Benchmark for Sb16Te3 (R-3m)

Lattice constant c: calculated: PBE+D3(BJ) 106.6 Å | expt.: 108.702 Å (powder, 90 K, diffraction)
Lattice constant a: calculated: PBE+D3(BJ) 4.318 Å | expt.: 4.282 Å (powder, 90 K, diffraction)